Calculated properties

According to HSE06@PBE, Ge2SnSiO8 in P1 (-1.5% biaxial strain in the (001) plane) has a calculated VBM–CBM gap of 5.15 eV.
At the CHGNet 0.3.0 (machine-learned potential) level, tetragonal rutile SnO2 shows a compression modulus of 148 GPa. Experiment gives it a bulk modulus of 205 GPa.
At the GFN1-xTB (tight binding) level, SnGe in R3m ((0001) biaxial strain, ε = +0.8%) shows an elastic strain energy of 1.265 meV/atom and a mean in-plane stress σ∥ (positive = tensile) of 0.773 GPa.
According to GFN1-xTB (tight binding), WMo2S6 in Cm (uniaxial strain ε = +1.5% along [010]) has an elastic strain energy of 1.873 meV/atom and a stress along the uniaxial loading direction (positive for tension) of 2.256 GPa.
At the DFT (PBEsol) level, InGa3Al2N6 in R3 ((0001) biaxial strain, ε = -1.5%) shows a length of lattice vector a of 5.489 Å, a lattice parameter c of 15.73 Å, a ρ of 5.607 g cm⁻³, a ⟨dNN⟩ of 1.916 Å, a minimum first-shell coordination distance d_min of Ga of 1.922 Å and a first-shell Ga bond distance (max.) of 1.968 Å.
According to DFT (PBE), NaEuZn2 in P4/mmm (remark: not the ground state) has an E_f of -0.07 eV/atom.
At the rigid-ion Morse (force field) level, alpha-cristobalite SiO2 in P41212 shows an atomic volume of 13.3 Å³ per atom. In the lab, it shows a volume of 14.27 Å³/atom (diffraction).
According to PET-MAD-S 1.6 (machine-learned potential), InAl2 in Cmcm (remark: without LO-TO splitting) has a highest Γ-point phonon frequency of 280 cm⁻¹.
According to rVV10, Ti2CCl2 MXene has an atomic volume of 15.8 Å³ per atom.
At the DFT (PBE) level, AuIn2Sb2 in P-3m1 shows an E_f of 0.10 eV/atom.
According to DFT-LDA, NbPt2SeTe5 in P3m1 (remark: doubtful: it includes the strain energy of another functional's geometry) has an E_f of -0.37 eV/atom.
At the DFT-LDA level, PbFCl-type ZrOS ((001) biaxial strain, ε = +1%) shows an atomic volume of 13.3 Å³ per atom. When unstrained ZrOS (P213) is measured, the volume is 15.40 Å³/atom (diffraction).
At the DFT (PBE) level, SnSi4C5 in P3m1 (+2.25% shear deformation between [1-100] and [11-20]) shows a harmonic mean of the directional hole effective masses of 0.614 m_e, an elastic strain energy of 2.930 meV/atom and a shear component of the stress tensor of 3.586 GPa.
At the DFT (PBEsol) level, a 2D form of WSSe (uniaxially strained in-plane by +3%, normal to a shortest lattice vector) shows a lowest zone-centre optic mode frequency (negative when imaginary) of 107.6 cm⁻¹.
At the PBE0 level, NaNCO in R3m (+0.8% uniaxial strain along [0001]) shows a calculated minimum direct band gap of 6.763 eV.
According to DFT-LDA, CuSn3O4 in P4mm (+1.6% biaxial strain in the (001) plane, other dimensions held) has a DOS within ~0.2 eV of EF of 0.236 states/eV per atom.